DFT results

* A15 Nb₃Ir: PBE+D3 a-axis length 5.109 Å; vs observed: a = 5.139 Å (A15)
* L21 Ni₂VGa: r²SCAN+D3 a-axis length 5.710 Å; vs observed: a = 5.806 Å (diffraction)
* chalcopyrite AgGaSe₂ (I4̄2d, No. 122): HSEsol a-axis length 5.941 Å, unit-cell parameter c 10.950 Å; vs observed: a = 5.988, c = 10.88 Å
* UO₂ (Fm3̄m, No. 225): BEEF-vdW a-axis length 5.457 Å; vs observed: a = 5.47 Å (cubic)